Crystal	Space group	System	Functional	Remark	Result	observed
In5AlP6	P3m1	-	DFT-PBEsol	-	electron effective mass 0.08 m₀	-
orthorhombic In6PSb5	C222, #21	at 2 GPa	r²SCANh	-	V/N 31.9 Å³/atom	-
GaAl5P5As	Cm	-2% biaxial strain in the (001) plane	DFT-HSE06	-	theoretical minimum direct band gap 2.269 eV	-
rhombohedral NiCo3Si4	R3, #146	-	MS2	-	density of states within about 0.2 eV of the Fermi energy 0.387 states/eV per atom	-
Zr4N4At3Br	Fmm2	-	r²SCAN+D3(BJ)	-	electron effective mass 0.44 m₀	-
rhombohedral PbSrCl4	R-3m, #166	2 + 2 superlattice	DFT (LDA)	-	theoretical band gap E_g 3.76 eV	-
wurtzite SiGe	P63mc	-	PBEsol on HSE06 bands + spin-orbit coupling	doubtful: the k-mesh, or the interpolation on it, may be too coarse	hole mobility at room temperature averaged over x, y and z 5395 cm²/(V s); 300 K ab-plane hole mobility μ_h 6957 cm²/(V s); hole mobility along the c axis at room temperature 2273 cm²/(V s)	-
Ge3C	R-3m	-	DFT-r2SCAN	-	V/N 17.3 Å³/atom	-
RhTeS2	C2/m	+0.8% biaxial strain in the (001) plane	DFT-PBEsol	without LO-TO splitting	highest phonon wavenumber at q = 0 (without LO–TO splitting) 359 cm⁻¹	-
tetragonal AlAu5Hf	P4/mmm, #123	on the lattice of HfPt5Al	DFT (LDA)	-	density of states within about 0.2 eV of the Fermi energy 0.570 states/eV per atom	-
tetragonal Zn2PtNiSr4N2	I4/mmm, #139	-	WC	-	density of states within about 0.4 eV of the Fermi energy 0.620 states/eV per atom; highest zone-center phonon frequency of the computed cell 864.5 cm⁻¹; excess enthalpy over a mechanical mixture of P4/mmm Sr2NiZnN and P4/mmm Sr2PtZnN -8.389 meV per atom	-
trigonal ScNaS2	P-3m1, #164	-	DFT (LDA)	-	lowest zone-center optical phonon frequency (negative if imaginary) 132.3 cm⁻¹	-
monoclinic ordered Sn0.4Ge0.6S0.4Te0.6	Cm, #8	+0.5% uniaxial strain along [100]	DFT-r2SCAN	-	V/N 27.4 Å³/atom	-
B2 rhodium aluminide	Pm-3m, #221	+2% uniaxial strain along [110], other dimensions held	DFT-r2SCAN	-	density of states within about 0.2 eV of the Fermi energy 0.286 states/eV per atom; mean Fermi velocity ⟨v_F⟩ 5.544 10⁵ m/s; E(ε) − E(0) 5.831 meV per atom; uniaxial stress (+ tensile, − compressive) 6.878 GPa	-
trigonal ordered CdS0.125Se0.875	P3m1, #156	-	DFT-r2SCAN	-	V/N 28.4 Å³/atom	-
tetragonal ZnPt2Rh	P4/mmm, #123	-	DFT-PBEsol	without LO-TO splitting	highest phonon wavenumber at q = 0 (without LO–TO splitting) 217 cm⁻¹	-
Cd3Zn3SeTe5	P3m1	at 1.5 GPa	B1WC	-	theoretical minimum direct band gap 1.189 eV	-
hexagonal Pd3Pt3Ge2Si	P-6, #174	-	MS-PBEl	-	theoretical band gap E_g 0.00 eV	-
orthorhombic ZrHf2N	Cmmm, #65	-	vdW-DF	-	formation energy -1.02 eV/atom	-
rhombohedral SnCaNa2Cl6	R3, #146	-	DFT-HSE06	-	formation energy -1.85 eV/atom	-
trigonal SiC (silicon carbide)	P3m1, #156	-1.5% biaxial strain in the (11-20) plane	DFT-r2SCAN	without LO-TO splitting	highest phonon wavenumber at q = 0 (without LO–TO splitting) 977 cm⁻¹	unstrained SiC (3C (zinc blende), F-43m): highest zone-centre phonon 797.5 cm⁻¹ (292 K, FTIR reflectance)
monoclinic CuYS2	P2/m, #10	-	PET-OMat-S (machine-learned potential)	-	Voigt–Reuss–Hill shear modulus 35.52 GPa; VRH-averaged elastic modulus E 90.54 GPa; VRH Poisson's ratio 0.274; longitudinal wave velocity of the polycrystalline aggregate 5.104 km s⁻¹; polycrystalline transverse sound velocity 2.846 km s⁻¹; θ_D from the mean sound velocity 344.7 K	-
D019 GaFe3	-	-0.8% uniaxial strain along [0001]	r²SCAN+SOC	-	net spin moment 1.79 Bohr magnetons per atom	-
Bi2Sb4O8Te	P-1	-	BEEF-vdW	-	theoretical minimum direct band gap 1.647 eV	-